{"formula": "orthorhombic antiperovskite Ca3SiO", "sg": "Pnma", "xc": "r²SCAN+rVV10", "formation energy per atom [eV per atom]": -1.68}
{"formula": "(HF)(NF3)", "sg": "P2_1", "xc": "r²SCAN+rVV10", "formation energy per atom [eV per atom]": -0.93}
{"formula": "Hg2Cd", "sg": "P6_222", "xc": "r²SCAN", "formation energy per atom [eV per atom]": 0.02}
{"formula": "Pt2PbBi", "sg": "P-6m2", "xc": "r²SCAN", "formation energy per atom [eV per atom]": -0.29}
{"formula": "Sb2I3Cl3", "sg": "R3", "xc": "r²SCAN+rVV10", "formation energy per atom [eV per atom]": -0.69}
{"formula": "SrO", "sg": "P63/mmc", "xc": "r²SCAN", "formation energy per atom [eV per atom]": -2.93, "experiment": "SrO (Fm-3m): formation enthalpy -592 kJ/mol (298 K, Kubaschewski thermochemical tables)"}
{"formula": "double perovskite Ba2CaTeO6", "xc": "HSE06", "formation energy per atom [eV per atom]": -2.43}
{"formula": "KCo2As2", "sg": "I4/mmm", "xc": "r²SCAN", "formation energy per atom [eV per atom]": -0.37}
{"formula": "InBN2", "sg": "R-3m", "xc": "HSE06", "formation energy per atom [eV per atom]": -0.31}
{"formula": "La2TaON3", "sg": "I4mm", "xc": "r²SCAN", "formation energy per atom [eV per atom]": -2.11}
{"formula": "LiGaF4", "sg": "Cmmm", "xc": "r²SCAN", "formation energy per atom [eV per atom]": -3.00}
{"formula": "RbKCu4Si2", "sg": "P3m1", "xc": "r²SCAN", "formation energy per atom [eV per atom]": 0.00}
{"formula": "CsAcO2", "sg": "P6_3/mmc", "xc": "r²SCAN", "formation energy per atom [eV per atom]": -2.73}
{"formula": "KLiAu2I4", "sg": "I222", "xc": "r²SCAN+rVV10", "formation energy per atom [eV per atom]": -0.76}
{"formula": "BaMgHg", "sg": "P6_3/mmc", "xc": "r²SCAN", "formation energy per atom [eV per atom]": -0.34}
{"formula": "YAgTe2", "sg": "P3m1", "xc": "HSE06", "formation energy per atom [eV per atom]": -1.12}
{"formula": "BeScBr", "sg": "P-3m1", "xc": "r²SCAN+rVV10", "formation energy per atom [eV per atom]": -0.96}
{"formula": "double perovskite Ba2CoMoO6", "xc": "r²SCAN+U", "formation energy per atom [eV per atom]": -2.50}
{"formula": "ZrTi", "sg": "P-6m2", "xc": "r²SCAN", "formation energy per atom [eV per atom]": 0.05}
{"formula": "LiCuSn", "sg": "F-43m", "xc": "r²SCAN", "formation energy per atom [eV per atom]": -0.13}
{"formula": "NaCu2O3", "sg": "Pmmn", "xc": "r²SCAN", "formation energy per atom [eV per atom]": -0.97}
{"formula": "Y2InSi2", "sg": "P4/mbm", "xc": "r²SCAN", "formation energy per atom [eV per atom]": -0.75}
{"formula": "Si4O7S", "sg": "R3m", "xc": "r²SCAN+rVV10", "formation energy per atom [eV per atom]": -2.70}
{"formula": "InSe", "sg": "C2/m", "xc": "r²SCAN", "formation energy per atom [eV per atom]": -0.65, "experiment": "InSe (phase not stated): formation enthalpy -28 kcal/mol, or -0.607 eV/atom (298 K)"}
{"formula": "magnesium fluoride", "sg": "P4_2/nmc", "xc": "r²SCAN", "formation energy per atom [eV per atom]": -3.72, "experiment": "MgF2 (P42/mnm): formation enthalpy -263.8 kcal/mol (298 K)"}
{"formula": "LiPaP2", "sg": "I4_1/amd", "xc": "r²SCAN+rVV10", "formation energy per atom [eV per atom]": -1.00}
{"formula": "HfTa2B2C", "sg": "Cmmm", "xc": "r²SCAN", "formation energy per atom [eV per atom]": -0.87}
{"formula": "NaHg2ScO4", "sg": "C2/m", "xc": "r²SCAN", "formation energy per atom [eV per atom]": -1.73}
{"formula": "Lu2NiSn6", "sg": "Cmmm", "xc": "r²SCAN+rVV10", "formation energy per atom [eV per atom]": -0.44}
{"formula": "strontium chlorite", "sg": "C2", "xc": "r²SCAN", "formation energy per atom [eV per atom]": -0.81}
{"formula": "SrB2S4", "sg": "Cc", "xc": "LDA", "formation energy per atom [eV per atom]": -0.95}
{"formula": "iron tetraphosphide", "sg": "C2/c", "xc": "r²SCAN", "formation energy per atom [eV per atom]": -0.34}